{"formula": "Sn3SSeTe", "sg": "P3m1", "case": "(11-20) surface plane, thickness t = 8.5 Å", "xc": "HSE06", "ionization potential [eV]": 4.81}
{"formula": "Ga2AlAs3", "sg": "P3m1", "case": "(11-20) surface plane, thickness t = 6.1 Å", "xc": "HSE06@PBE", "ionization potential [eV]": 5.53}
{"formula": "beta-TaNO", "case": "(001) surface plane, thickness t = 10.3 Å", "xc": "PBE0@PBE", "ionization potential [eV]": 8.06}
{"formula": "InTeI", "case": "atomically thin sheet", "xc": "r2SCAN", "ionization potential [eV]": 6.45}
{"formula": "InS", "sg": "P63/mmc", "case": "atomically thin sheet, 1L", "xc": "LDA", "ionization potential [eV]": 6.54}
{"formula": "hexagonal Na3Bi", "sg": "P63/mmc", "case": "(0001) surface plane, thickness t = 19.2 Å", "xc": "LDA", "ionization potential [eV]": 3.01}
{"formula": "Si", "case": "(111) surface plane, slab thickness 6.3 Å, H-passivated", "xc": "PBE0@PBE", "ionization potential [eV]": 5.62}
{"formula": "NaBeAs", "sg": "P63/mmc", "case": "(11-20) surface plane, thickness t = 5.7 Å", "xc": "HSEsol", "ionization potential [eV]": 4.95}
{"formula": "Sn", "sg": "P63/mmc", "case": "(0001) surface plane, slab thickness 7.7 Å, H-passivated", "xc": "PBE", "ionization potential [eV]": 4.73}
{"formula": "rhombohedral InSe", "case": "atomically thin sheet, 1L", "xc": "HSE06@PBE", "ionization potential [eV]": 6.44}
{"formula": "GeSc2Te4", "sg": "I-4m2", "case": "(100) surface plane, thickness t = 8.9 Å", "xc": "PBE", "ionization potential [eV]": 4.76}
{"formula": "Janus SnSSe", "sg": "P3m1", "case": "atomically thin sheet, 1L", "xc": "r²SCAN+D3(BJ)", "remark": "doubtful", "ionization potential [eV]": 6.30}
{"formula": "α-GeSe", "sg": "Pnma", "case": "sheet, 3 layers", "xc": "HSE06@PBE", "ionization potential [eV]": 4.77, "experimental value": "GeSe (orthorhombic (GeS-type, Pnma)): ionisation energy = 5.47 eV (photoemission)"}
{"formula": "tetragonal LaVO4", "sg": "I41/amd", "case": "(110) surface, 7.9 Å film", "xc": "PBEsol", "ionization potential [eV]": 7.18}
{"formula": "ZnGeAs2", "case": "(110)-oriented film, around 8 angstroms thick, outermost arsenic swapped out for bismuth", "xc": "LDA", "ionization potential [eV]": 4.54}
{"formula": "Li4NH", "sg": "I41/a", "case": "(001) surface, 7.4 Å film", "xc": "LAK", "ionization potential [eV]": 2.47}